PdAu₂Al₂Sb (P4̄m2) by DFT-LDA → density 9.622 g/cm³, mean distance to the nearest neighbour 2.664 Å, lattice constant a 4.301 Å, lattice constant c 6.307 Å, mean distance from the Al site to its 4 nearest neighbours 2.667 Å
TaTi₃Si₄ (Pmmm), +1% uniaxial strain along [001] by PW91 → theoretical band gap 0.00 eV
Sr₃HfSnO₇ (I4mm), +0.75% biaxial strain in the (001) plane by revPBE → mean electron mass 0.47 m_e
MgZnO2 (P3m1) by GGA-PBEsol → volume 11.8 Å³/atom
C15 TaCo2 (Fd-3m), +3.6% uniaxial strain along [001], other dimensions held by CHGNet 0.3.0 (machine-learned potential) → energy relative to the unstrained cell 14.94 meV/atom, uniaxial stress, positive in tension 9.933 GPa
FePdPt₂ (Pmmm) by LDA (VWN) → theoretical band gap 0.00 eV
SrIBr (P4/nmm) by HSE06+D3(BJ) → theoretical smallest direct gap 4.251 eV; vs expt.: SrIBr (Pnma): optical gap = 5.7 eV (78 K)
MgIn₂N₂F₂ (F4̄3m) by SevenNet-0 (machine-learned potential) → volume 15.0 Å³/atom
Pb₂ZrTiO₆ (P4mm), +0.8% biaxial strain in the (001) plane by TPSS → theoretical smallest direct gap 2.030 eV
Pt₂Pd₂GeSi (Cm), +2.4% uniaxial strain along [010] by GGA-PBEsol (remark: doubtful) → energy relative to the unstrained cell 3.038 meV/atom
Hf₃NbFe₈ (P3m1) by GGA-PBE → volume 13.9 Å³/atom
Sr₂RuNbO₆ (I4/m), +1.5% biaxial strain in the (001) plane, other dimensions held by GGA-PBE → net moment 0.08 μB/atom
Ge₂N₂O (Cmc2₁), -0.5% uniaxial strain along [001] by vdW-DF-C09 → hole mass (harmonic mean over directions) 1.540 m_e, energy relative to the unstrained cell 0.206 meV/atom, uniaxial stress, positive in tension -1.024 GPa
AgInCl₄ (C2/m), +0.75% biaxial strain in the (100) plane by PET-OMAD-S+D3(BJ) (machine-learned potential) (remark: without LO-TO splitting) → top optical phonon 293 cm-1
ZnCd₅Se₅Te (Cm) by GGA-PBEsol → volume 28.1 Å³/atom
PtNiGeSi (Pm), at 5 GPa by optB88-vdW → density of states within about 0.2 eV of the Fermi level 0.357 states/eV per atom
SrCaSTe (R3m) by MACE-MPA-0 (machine-learned potential) → elastic constant C44 31.41 GPa
FeCo₃Ni (R3m) by r²SCAN+rVV10 → net moment 1.80 μB/atom
Ge₃As₄ (I4̄3d), +0.8% biaxial strain in the (001) plane by GGA-PBEsol → volume 22.1 Å³/atom
Sn₅Ge₃Si₂ (Cm) by GGA-PBEsol → energy of formation 0.08 eV/atom
Ba₂ScGaO₄F₂ (I4/mmm), +1% biaxial strain in the (110) plane, other dimensions held by DFT-LDA → theoretical smallest direct gap 3.400 eV
HfSiN₂O (P2₁), on the lattice of GeSiN2O by LDA+U (remark: doubtful) → mean electron mass 2.12 m_e
Na₂SnWO₆ (R3̄), -0.75% biaxial strain in the (0001) plane by HSE06@PBE → theoretical smallest direct gap 4.951 eV
NbNH (Pmn2₁) by r²SCAN → density 6.372 g/cm³, mean distance to the nearest neighbour 1.984 Å, lattice constant a 3.239 Å, lattice constant b 3.640 Å, lattice constant c 4.771 Å, mean distance from the H site to its 2 nearest neighbours 1.950 Å